Computed values

Task: estimate the r2SCAN meta-GGA result for Y5Mg4In17Sn4N30 (space group P3) (temperature: 300, grain: 50).
Answer: lattice thermal conductivity in its best direction at 300 K by the Boltzmann equation in r2SCAN 21.26 W/(m K), mean lattice thermal conductivity with one isotope of each element at 300 K by the Boltzmann equation in r2SCAN 19.74 W/(m K), share of the heat-carrying phonons' scattering that is by four-phonon collisions at 300 K by the Boltzmann equation in r2SCAN 6.0 %, free path beyond which half of the heat is carried at 300 K by the Boltzmann equation in r2SCAN 209.8 nm, lattice thermal conductivity along a at 300 K by the Boltzmann equation in r2SCAN 21.26 W/(m K) and lattice thermal conductivity along b at 300 K by the Boltzmann equation in r2SCAN 21.26 W/(m K)

Q: What does Boltzmann equation in the hybrid HSE06 give for Zn2Ge5N8 (space group Pmn2_1) (temperature: 300)?
A: The mean lattice thermal conductivity in HSE06 at 300 K is 62.4 W/(m K), the lattice thermal conductivity in its worst direction at 300 K by the Boltzmann equation in HSE06 is 44.73 W/(m K), the ratio of the best direction's lattice thermal conductivity to the worst's at 300 K by the Boltzmann equation in HSE06 is 1.77, the mean width of the phonons, as a share of their frequency, at 300 K by the Boltzmann equation in HSE06 is 0.40 % and the share of the lattice thermal conductivity that is tunnelling between modes at 300 K by the Boltzmann equation in HSE06 is 0.39 %.

Task: estimate the HSE06 hybrid DFT result for BaSe2 (barium diselenide) (space group P3_121).
Answer: computed band gap 1.08 eV

Q: What does r2SCAN+rVV10 give for the (100) surface of HgZn2Be7Te10 (space group P-4m2)?
A: The surface energy is 0.49 J/m².

Q: What does Meep, on r2SCAN give for WRe3Ru2B9 (space group P6_3mc)?
A: The wire-grid extinction ratio at 248 nm is 40.3 dB and the wire-grid transmittance at 248 nm is 41 %.

Q: What does r2SCAN+rVV10 give for Cs3(P2O2F10)(PF6) (space group P-1)?
A: The shear modulus is 9 GPa and the Young's modulus is 24 GPa.

Task: estimate the r2SCAN+U result for Nb2Mo3O14 (space group P2_1/m).
Answer: electronic permittivity 4.96, lowest optical vibration 19 cm⁻¹, highest vibration at Γ, with the longitudinal shift 1036 cm⁻¹, largest principal Born charge of Mo 9.27 e and largest principal refractive index 2.39

Q: What does r2SCAN+rVV10 give for Mg2SeS (space group R-3m)?
A: The magnetic moment is 0.00 μB per atom.

Q: What does Boltzmann equation in PET-MAD, on a structure that the potential relaxed and DFT didn't give for RaPtO3 (space group Pnma) (temperature: 300)?
A: The mean lattice thermal conductivity at 300 K by the Boltzmann equation in a learned potential is 8.73 W/(m K), the lattice thermal conductivity in its best direction at 300 K by the Boltzmann equation in a learned potential is 20.92 W/(m K), the lattice thermal conductivity in its worst direction at 300 K by the Boltzmann equation in a learned potential is 2.60 W/(m K), the ratio of the best direction's lattice thermal conductivity to the worst's at 300 K by the Boltzmann equation in a learned potential is 8.05, the mean lattice thermal conductivity with one isotope of each element at 300 K by the Boltzmann equation in a learned potential is 8.94 W/(m K) and the mean width of the phonons, as a share of their frequency, at 300 K by the Boltzmann equation in a learned potential is 1.44 %.

Q: What does r2SCAN meta-GGA give for Os4Ga12Al (space group C2/m)?
A: The volume is 15.5 Å³ per atom.

Task: estimate the HSE06 hybrid DFT result for CsYCoS3 (space group Cmcm).
Answer: computed band gap 2.51 eV

Q: What does HSE06 hybrid DFT give for Mg2TiS4 (space group Cmmm)?
A: The complexity factor of the electrons in HSE06 is 2, the electron mass in HSE06, in the lightest direction is 0.25 mₑ, the electron mass in HSE06, in the heaviest direction is 3.99 mₑ, the least vertical distance from the electrons' band to the next, near its edge, in HSE06 is 0.96 eV, the assured complexity factor of the electrons in HSE06 is 2 and the assured density-of-states mass of the electrons in HSE06 is 0.96 mₑ.

Task: estimate the r2SCAN meta-GGA result for Lu6SeS4 (space group C2/m).
Answer: magnetic moment 0.00 μB per atom

Q: What does r2SCAN+rVV10 give for the (1 1 -3) face of Cs4Te3S3 (space group P2_1)?
A: The surface energy is 0.31 J/m².

Q: What does optB86b-vdW give for LaYSnTe7 (space group Amm2)?
A: The formation energy is -0.85 eV per atom.

Q: What does r2SCAN meta-GGA give for Ca2HgGe (space group Fm-3m)?
A: The bulk modulus is 45 GPa.

Task: estimate the r2SCAN meta-GGA result for LaRu2Si2 (space group I4/mmm).
Answer: bulk modulus 126 GPa

Task: estimate the r2SCAN meta-GGA result for Sn2Ge (space group Pnna).
Answer: density 5.28 g/cm³, energy above competing phases 59 meV/atom and cohesive energy 3.41 eV/atom

Q: What does r2SCAN meta-GGA give for titania-II?
A: The volume is 10.2 Å³ per atom.
In the lab, TiO2 (P42/mnm) shows a volume of 10.39 Å³/atom (diffraction).

Task: estimate the vdW-DF-cx result for Ge2S3 (space group P6_3/mmc).
Answer: magnetic moment 0.00 μB per atom

Task: estimate the HSE06 hybrid DFT result for ZrTiO4 (space group Pc).
Answer: computed least direct gap 4.66 eV
Experiment gives ZrTiO4 (alloy, Pbcn) a band gap of 3.65 eV (diffuse reflectance at room temperature).

Q: What does r2SCAN+rVV10 give for LaO(O3) (space group Pmn2_1)?
A: The lowest optical vibration is 87 cm⁻¹.

Task: estimate the r2SCANh result for CsGaHf2O6 (space group Immm).
Answer: computed band gap 5.50 eV

Task: estimate the r2SCANh result for CaGa4O7 (space group C2/c).
Answer: volume 13.4 Å³ per atom
In the lab, it shows a volume of 13.36 Å³/atom (diffraction).